DFT results

GGA-PBE predicts that B4 Ni2 Rh3 (P6_3/mmc) has a mean atomic volume of 10.1 Å³ per atom. MACE-MPA-0 (machine-learned potential) predicts that Mn1 Mo1 (Cmmm) has a mean atomic volume of 13.7 Å³ per atom. GGA-PBE predicts that spinel MgGa2O4 (biaxially strained by -2% in the (001) plane) has a mean atomic volume of 10.6 Å³ per atom. MACE-MPA-0 (machine-learned potential) predicts that Al3 Ga5 N8 (P3m1) has a mean atomic volume of 11.3 Å³ per atom. GGA-PBEsol gives Ag1 Cl6 Cs2 Y1 (Fm-3m) (uniaxially strained by +1.5% along [001]) a mean atomic volume of 29.7 Å³ per atom. PET-MAD-S 1.6 (machine-learned potential) gives Ga1 In1 N2 (P3m1) a mean atomic volume of 13.4 Å³ per atom. GGA-PBEsol predicts that Ag3 Cu3 Sn2 (P-6m2) (uniaxially strained by +2.4% along [1-100]) has a mean atomic volume of 16.3 Å³ per atom. GGA-PBE gives gamma′-Ni3Al (Pm-3m) a mean atomic volume of 11.3 Å³ per atom. rigid-ion Morse (force field) predicts that BaSrTi2O6 (Cm) (remark: doubtful) has a mean atomic volume of 12.4 Å³ per atom. LAK predicts that wurtzite CdSe (P6_3mc) has a mean atomic volume of 30.4 Å³ per atom. In experiments on it, the volume is 28.05 Å³/atom (diffraction). PBE+D3(BJ) gives NbSe2 (R3m) (at 8 GPa) a mean atomic volume of 18.8 Å³ per atom. As measured, NbSe2 (R3m) at ambient pressure has a volume of 21.62 Å³/atom (diffraction). GGA-PBEsol predicts that Be1 Cd1 P4 Si2 (I-4) (under an applied pressure of 12 GPa) has a mean atomic volume of 16.8 Å³ per atom.